MnRhNi6 (Fmmm) | PBEsol+DMFT | maximum long-time d-shell magnetic moment in the paramagnetic phase 3.471 μB | max. instantaneous d moment 3.651 μB
Au2Ga2S3Te (C2) | MACE-MPA-0 (machine-learned potential) | enthalpy of formation -0.3 eV per atom
Ba3V2O7 (#139), moments aligned ferromagnetically | SCAN+rVV10 | magnetic moment per atom 0.2 μB per atom
Nb2W7 (#164) | PET-OMat-S (machine-learned potential) | bulk modulus B0 267 GPa
MgZnC (P-43m) | HSE06 | enthalpy of formation 0.4 eV per atom
Sc2IrCo (#123) | LDA (remark: doubtful: the smearing may have much effect on the result) | density of electronic states g(E) within roughly 0.2 eV on either side of the Fermi level 0.434 states/eV per atom | Fermi velocity averaged over the Fermi surface 4.149 10⁵ m/s | largest local magnetic moment (spin contribution) 0.000 μB
ScNb3C2P2 (#156) | MACE-MPA-0 (machine-learned potential) | VRH shear modulus G 110.8 GPa | aggregate Young's modulus Y (VRH) 280.5 GPa | elastic constant C11 318.8 GPa | elastic constant C12 107.4 GPa | elastic constant C13 152.7 GPa | elastic constant C33 345.4 GPa
Ca5Ga4Ge (#123) | PET-OMat-S (machine-learned potential) (remark: doubtful: it relaxed to a cell whose proportions differ from the given one's by over 8%) | VRH shear modulus G 25.23 GPa | aggregate Young's modulus Y (VRH) 61.87 GPa | elastic constant C11 55.08 GPa | elastic constant C12 23.54 GPa | elastic constant C13 30.94 GPa | elastic constant C33 59.81 GPa
B2 MgLa | PBEsol | atomic volume 30 Å³/atom [experiment: volume 31.17 Å³/atom (diffraction)]
carbon dioxide (CO2) (#15), P = 3 GPa | r²SCAN+D3(BJ) | cell length a 5.699 angstrom | unit-cell parameter b 5.766 angstrom | mass per unit volume 1.972 g cm⁻³ | average nearest-neighbour interatomic distance 1.158 angstrom | minimum first-shell distance around C 1.158 angstrom | distance from carbon to the furthest atom in its first coordination sphere 1.158 angstrom [experiment: CO2 (solid, Pa-3) at ambient pressure: density 1.53 g/cm³ (solid)]
BaCaRuBO6 (F-43m) | PBEsol (remark: not the ground state; doubtful) | atomic volume 10 Å³/atom
Pb4Sb2S (#139) | PET-MAD-S 1.6 (machine-learned potential) | enthalpy of formation 0.1 eV per atom
Mn2Co5Pt (#99), +1% (110) biaxial strain | PBEsol | density of electronic states g(E) within roughly 0.2 eV on either side of the Fermi level 1.040 states/eV per atom | spin polarisation in the vicinity of the Fermi level -23.76 % | largest local magnetic moment (spin contribution) 3.313 μB | strain energy 2.139 meV per atom | mean in-plane stress σ∥ (positive = tensile) 3.217 GPa
Ti5Li3 (P4/mmm) | PBEsol | bulk modulus B0 46 GPa
Ir2Co8NiRu (#5) | PBEsol | magnetic moment per atom 1.0 μB per atom
C8H5ClP4 (#2) | r²SCAN+D4 | average electron effective mass 1.82 m₀
BiTaTe4 (C2/m) | HSE06+D3(BJ) | calculated band gap Eg 0.0 eV
MoRu2Zn (#225) | PBEsol (remark: without LO-TO splitting) | highest phonon wavenumber at q = 0 (without LO–TO splitting) 234 1/cm
Pd6MnNiS8 (P2/m), +0.5% uniaxial strain along [100] | HSE06 | calculated band gap Eg 0.0 eV
Co2PdSi2 (#127) | r²SCAN+rVV10 (remark: doubtful: it includes the strain energy of another functional's geometry) | enthalpy of formation -0.4 eV per atom
Ge2N2O (#36), +2% strain along [010], no Poisson relaxation | LDA | strain energy 2.818 meV per atom | σ (uniaxial, tension positive) 3.506 GPa
CoNi (#62) | PET-OMat-S (machine-learned potential) | enthalpy of formation 0.0 eV per atom
Nb7Cr (I4/mmm) | MACE-MPA-0 (machine-learned potential) | atomic volume 17 Å³/atom
Fe3Mo (#223) | WC (remark: doubtful) | density of electronic states g(E) within roughly 0.2 eV on either side of the Fermi level 0.562 states/eV per atom | spin polarisation in the vicinity of the Fermi level -52.15 % | largest local magnetic moment (spin contribution) 2.064 μB
Sr3SnH2 (#63) | HSE06 | calculated minimum vertical band gap 0.571 eV
IrAsTe (#29), uniaxial strain ∥ [010]: -0.75% | mBJ | calculated band gap Eg 1.0 eV
NbVN2 (#43) | PET-OMat-S (machine-learned potential) | VRH shear modulus G 219.6 GPa | aggregate Young's modulus Y (VRH) 536.8 GPa | highest zone-center phonon frequency of the computed cell 707.8 1/cm | energy relative to the ordered Imm2 structure 7.302 meV per atom | Poisson's ratio (Hill) 0.222 | longitudinal wave velocity of the polycrystalline aggregate 9.255 km s⁻¹
Bi2Si2O7 (#12), +1% (001) biaxial strain | evGW0@r²SCAN | calculated band gap Eg 3.9 eV
Cs2KSnOF5 (#107), uniaxial strain ∥ [110]: -0.8% | HSE06 | atomic volume 20 Å³/atom
V3Nb (#63) | PBEsol | density of electronic states g(E) within roughly 0.2 eV on either side of the Fermi level 1.638 states/eV per atom
WPt5 (P4/mmm) | PBEsol (remark: doubtful: the average over energy may be far from the value at the Fermi level itself, and can even change the other way) | density of electronic states g(E) within roughly 0.2 eV on either side of the Fermi level 1.196 states/eV per atom
Hf4Ni4BiSb3 (#11) | SevenNet-l3i5 (machine-learned potential) (remark: doubtful: it includes the strain energy of another functional's geometry) | energy relative to the ordered Fmm2 structure -1.251 meV per atom